Computed values

When NiTe2 (P-3m1, #164) (in the PtTe2 lattice) is calculated with r2SCAN+rVV10, the density of states within about 0.2 eV of the Fermi energy is 0.516 states/eV per atom and the average electron speed at the Fermi level is 5.108 10⁵ m/s.
When IrCu2 (I4/mmm, #139) (-1.5% (110) biaxial strain) is calculated with LAK, the density of states within about 0.2 eV of the Fermi energy is 0.814 states/eV per atom and the average electron speed at the Fermi level is 4.063 10⁵ m/s.
When NiSn (Pnma, #62) is calculated with r2SCAN+rVV10, the density of states within about 0.2 eV of the Fermi energy is 0.268 states/eV per atom.
When Mn4GaAlB4 (C2/m, #12) (+1.5% (010) biaxial strain) is calculated with PBE, the density of states within about 0.2 eV of the Fermi energy is 0.559 states/eV per atom, the near-E_F spin polarization is 22.63 %, the max. atomic spin moment m_s is 0.484 μB, the ΔE vs. the undeformed cell is 5.506 meV atom⁻¹ and the average in-plane stress (σ_xx + σ_yy)/2 (tensile > 0) is 6.794 GPa.
We ran PBEsol on LaRhGe3 (I4mm, #107) (-3% (110) biaxial strain) and found that its density of states within about 0.2 eV of the Fermi energy is 0.352 states/eV per atom, its ΔE vs. the undeformed cell is 21.57 meV atom⁻¹ and its average in-plane stress (σ_xx + σ_yy)/2 (tensile > 0) is -5.864 GPa.
We ran r²SCAN on ZrTaNbN3 (Imm2) (-1.2% biaxial strain in the (001) plane) and found that its density of states within about 0.2 eV of the Fermi energy is 0.305 states/eV per atom, its ΔE vs. the undeformed cell is 5.319 meV atom⁻¹ and its average in-plane stress (σ_xx + σ_yy)/2 (tensile > 0) is -6.300 GPa.
When collapsed tetragonal CaFe2As2 (I4/mmm, #139) (-2.4% (110) biaxial strain) is calculated with TPSS, the density of states within about 0.2 eV of the Fermi energy is 0.491 states/eV per atom, the ΔE vs. the undeformed cell is 12.47 meV atom⁻¹ and the average in-plane stress (σ_xx + σ_yy)/2 (tensile > 0) is -5.363 GPa.
When anti-CdI2-type Ti2O (P-3m1) (-1.5% biaxial strain in the (0001) plane) is calculated with PBEsol, the density of states within about 0.2 eV of the Fermi energy is 0.367 states/eV per atom.
We ran PBE on PbZr2CGe2 (I-4m2) (remark: doubtful) and found that its density of states within about 0.2 eV of the Fermi energy is 0.464 states/eV per atom.
We ran PBEsol on V4CN3 (Pm-3m, #221) and found that its density of states within about 0.2 eV of the Fermi energy is 0.718 states/eV per atom.
We ran PBEsol on Nb2CN (Pmmn) (+2% uniaxial strain along [001]) and found that its density of states within about 0.2 eV of the Fermi energy is 0.420 states/eV per atom, its ΔE vs. the undeformed cell is 4.891 meV atom⁻¹ and its uniaxial stress (+ tensile, − compressive) is 7.566 GPa.
When Cu3Ag3Sn2 (P4mm) (at 10 GPa) is calculated with PBE, the density of states within about 0.2 eV of the Fermi energy is 0.289 states/eV per atom.
When InPtZn (Imma) (+1.2% uniaxial strain along [001]) is calculated with PBEsol, the density of states within about 0.2 eV of the Fermi energy is 0.323 states/eV per atom, the ΔE vs. the undeformed cell is 0.556 meV atom⁻¹ and the uniaxial stress (+ tensile, − compressive) is 0.915 GPa.
When C15 MgCu2 is calculated with RPBE+D3, the density of states within about 0.2 eV of the Fermi energy is 0.412 states/eV per atom.
When 3R beta-In2Se3 (in the Sb2Se3 lattice) is calculated with PBE+D3(BJ) (remark: doubtful), the density of states within about 0.2 eV of the Fermi energy is 0.079 states/eV per atom.
We ran r²SCAN on HfTaN2 (P-6m2) (+1.5% uniaxial strain along [0001]) and found that its density of states within about 0.2 eV of the Fermi energy is 0.303 states/eV per atom, its average electron speed at the Fermi level is 5.025 10⁵ m/s, its ΔE vs. the undeformed cell is 3.976 meV atom⁻¹ and its uniaxial stress (+ tensile, − compressive) is 8.119 GPa.
We ran PBEsol on Sn2Al (I4/mmm, #139) (-1.5% [110] uniaxial strain) and found that its density of states within about 0.2 eV of the Fermi energy is 0.558 states/eV per atom.
We ran PBEsol on NiPd (R-3m, #166) (under an applied pressure of 3 GPa) and found that its density of states within about 0.2 eV of the Fermi energy is 1.557 states/eV per atom, its average electron speed at the Fermi level is 2.982 10⁵ m/s, its near-E_F spin polarization is -75.74 % and its max. atomic spin moment m_s is 0.840 μB.
When LiCdAuSn (F-43m, #216) is calculated with PBEsol, the density of states within about 0.2 eV of the Fermi energy is 0.251 states/eV per atom.
In the lab, LaFeO3 (Pnma) shows an ordered moment of 3.77 μB (powder, for Fe, time-of-flight neutron diffraction). When cubic perovskite LaFeO3 is calculated with PBE, the density of states within about 0.2 eV of the Fermi energy is 0.455 states/eV per atom, the near-E_F spin polarization is -52.41 % and the max. atomic spin moment m_s is 2.626 μB.
We ran MS2 on NbP (P-6m2) (+1.5% biaxial strain in the (0001) plane, other dimensions held) and found that its density of states within about 0.2 eV of the Fermi energy is 0.226 states/eV per atom and its average electron speed at the Fermi level is 3.452 10⁵ m/s.
When CoAg2Cu (P2/m, #10) (+1.6% (010) biaxial strain) is calculated with PBEsol, the density of states within about 0.2 eV of the Fermi energy is 0.895 states/eV per atom, the average electron speed at the Fermi level is 3.070 10⁵ m/s, the near-E_F spin polarization is -66.97 %, the max. atomic spin moment m_s is 1.720 μB and the ΔE vs. the undeformed cell is 4.672 meV atom⁻¹.
When Pt7Au (Fm-3m, #225) is calculated with PBEsol, the density of states within about 0.2 eV of the Fermi energy is 1.504 states/eV per atom.
We ran PBE on Sr3Zr3In2N2 (P-4m2, #115) and found that its density of states within about 0.2 eV of the Fermi energy is 0.571 states/eV per atom.